DFT results

In2TeSe (R3m)
functional: GGA-PBE
remark: doubtful: the gap is so narrow that the bands may be crossed or inverted
calculated electronic band gap: 0.03 eV

hexagonal Na₃Cl₂Br (P6̄m2), (0001) biaxial strain, ε = -1.5%
functional: GW (G0W0 from PBE)
calculated electronic band gap: 6.44 eV

A15 Ta₃Sn, (001) biaxial strain, ε = -1.2%
functional: GGA-PBEsol
calculated electronic band gap: 0.00 eV
lab value: unstrained Ta3Sn (A15, Pm-3n): band gap = 0 eV (a metal, no gap)

cubic CsSnI3 (Pm-3m)
functional: GW (G0W0 from PBE)
calculated electronic band gap: 0.77 eV

tetragonal ordered Ge₀.₅Si₀.₅S₂ (I4̄)
functional: GW (G0W0 from PBE)
calculated electronic band gap: 3.72 eV

monoclinic ordered GeS₀.₂₅Se₀.₇₅ (Pm)
functional: PBEsol0
calculated electronic band gap: 2.16 eV
lab value: GeS0.25Se0.75 (alloy, Pnma): band gap = 1.27 eV (nanostructure, diffuse reflectance)

rhombohedral Ca₂NF (calcium nitride fluoride) (R3̄m)
functional: GGA-PBE
calculated electronic band gap: 2.00 eV

monoclinic ordered Hg₀.₅Zn₀.₅S₀.₇₅Se₀.₂₅ (Pm)
functional: PBE+D3
remark: doubtful: the gap is so narrow that the bands may be crossed or inverted
calculated electronic band gap: 0.06 eV

ZnSiSb2 (P3m1)
functional: PBEsol+D3(BJ)+SOC
calculated electronic band gap: 0.00 eV

orthorhombic RhCuAl₄ (Cmmm)
functional: GGA-PBEsol
calculated electronic band gap: 0.00 eV

delafossite copper scandium oxide (R3̄m), under 6 GPa
functional: LAK
calculated electronic band gap: 0.00 eV
lab value: CuScO2 (3-layer polytype, R-3m) at ambient pressure: optical gap = 3.88 eV (powder, UV-vis absorption spectra)

tetragonal LiNaO (P4/nmm), (001) biaxial strain, ε = -2.4%
functional: GW (G0W0 from LDA)
calculated electronic band gap: 6.17 eV

tetragonal HfO₂ (hafnium(IV) oxide) (I4₁/amd), keeping the TiO₂ lattice
functional: HSE
calculated electronic band gap: 6.19 eV
lab value: unstrained HfO2 (amorphous): band gap = 5.7 eV (electron energy loss spectroscopy)

InGaAlN3 (P3m1), -1.5% biaxial strain in the (0001) plane
functional: HSE06@PBE
calculated electronic band gap: 1.79 eV

α-stannous sulfide (Pnma)
functional: GGA-PBE
remark: doubtful
calculated electronic band gap: 0.89 eV
lab value: band gap = 1.16 eV (orthorhombic (GeS-type, Pnma), single crystal, 20 K, x-polarised optical absorption)

trigonal ordered Mg₀.₅Zn₀.₅Se (P3m1)
functional: HSE06@PBE
calculated electronic band gap: 2.49 eV

K2GaBO4 (F-43m), at 7.5 GPa
functional: SCAN
calculated electronic band gap: 4.51 eV

ferroelectric lithium metatantalate (R3c)
functional: PBE0@PBE
calculated electronic band gap: 6.27 eV
lab value: band gap = 4.64 eV (optical absorption edge)

rhombohedral TlInNP (R3m), under 1.5 GPa
functional: r2SCAN+SOC
calculated electronic band gap: 0.00 eV

ilmenite sodium metaantimonate, (0001) biaxial strain, ε = -0.5%
functional: r²SCAN
calculated electronic band gap: 3.66 eV
lab value: unstrained NaSbO3 (ilmenite, R-3): band gap = 3.6 eV

tetragonal AgInTe₂ (silver indium ditelluride) (I4̄2d)
functional: HSE
calculated electronic band gap: 0.85 eV
lab value: band gap = 0.97 eV (chalcopyrite, 300 K)

tetragonal Sc₂GaN₃ (I4/mmm)
functional: GW (G0W0 from PBE)
calculated electronic band gap: 1.35 eV

BiSbSeTe2, sheet, +2% biaxial strain in its plane
functional: HSEsol
calculated electronic band gap: 0.89 eV

monoclinic Ge₂N₂O (C2/m)
functional: HSE
calculated electronic band gap: 2.01 eV